Simulation summary

Crystal & Symmetry & Functional & Remark & Result & experimental value \\
\hline
corundum-type Mg$_4$O$_9$Ta$_2$ & P$\bar{3}$c1 & rev-vdW-DF2 & - & theoretical band gap 4.24 eV & - \\
cubic SnTe & - & BLYP & - & electronic permittivity 38.1 & electronic permittivity 45 \\
C15 Cr$_2$Nb & - & BEEF-vdW & - & isotropic shear modulus 62.3 GPa; isotropic Young's modulus 171 GPa; isotropic Poisson's ratio 0.373; elastic constant C11 296 GPa; elastic constant C12 189 GPa; elastic constant C13 189 GPa & shear modulus 81.7 GPa (experiment quoted from Thoma et al. 1997), Young's modulus 220 GPa (Laves), Poisson's ratio 0.34 (experiment quoted from Chu et al. 1995) \\
MgCu2-type V$_2$Zr & - & r2SCAN meta-GGA & - & spin moment of V 1.26 μB & - \\
La$_2$S$_5$Zr & Pnma & r2SCAN meta-GGA & - & volume 22.2 Å³/atom & volume 21.71 Å³/atom (100 K, diffraction) \\
hexagonal B$_2$Nb & - & MS2 & - & volume 9.2 Å³/atom & - \\
HoIr & Pm$\bar{3}$m & B3LYP & - & volume 20.2 Å³/atom & volume 19.36 Å³/atom (diffraction) \\
Ni3(BO3)2 & Pnnm & PBE+D3 & D3 may have made this false & spin moment of Ni 1.54 μB & - \\
perovskite F$_3$KNi & - & r2SCAN+rVV10 & - & cohesive energy 4.38 eV per atom & - \\
ZnSO$_4$·7H$_2$O & P2$_1$2$_1$2$_1$ & HSE06+D3 & - & theoretical band gap 6.92 eV & - \\
Ba$_3$Se$_9$Ta$_2$ & P2$_1$/c & r2SCAN+rVV10, corrected for spin-orbit coupling & - & energy of formation -1.51 eV/atom & - \\
rock-salt SrO & Fm-3m & MS2 & without LO-TO splitting & top optical phonon 224 cm-1 & highest zone-centre phonon 224.2 cm⁻¹ (TO mode) \\